Simulation summary

potassium vanadium oxide (KV4O10) in Cmcm, orthorhombic by optB88-vdW (remark: in its own antiferromagnetic order) => net magnetization 0.0 μ_B/atom
α-BiB3O6 in C2, monoclinic by revPBE (remark: it relaxed far from the starting structure) => volume 13 Å³/atom [measured: volume 11.13 Å³/atom (diffraction)]
alpha-Ti2O3 by r²SCANh => elastic tensor component C33 297 GPa, elastic tensor component C44 92.8 GPa, elastic tensor component C66 104 GPa
alpha-Sr3(PO4)2 by BLYP => volume 14 Å³/atom [measured: volume 12.69 Å³/atom (diffraction)]
MgCu2-type CaAl2 by optB88-vdW => compression modulus 57 GPa [measured: bulk modulus 47 GPa]
Tl3AsSe3 in R3m, rhombohedral by BLYP (remark: it relaxed far from the starting structure) => calculated smallest valence-to-conduction band separation at the same k-point 1.52 eV [measured: band gap 1.3 eV]
CaAlSiN3 in Cc by revPBE+D3 => ΔHf -1.4 eV atom⁻¹
molybdenum fluoride (MoF5) in C2/m, monoclinic by DFT (r2SCAN) => crystal cohesive energy 4.35 eV atom⁻¹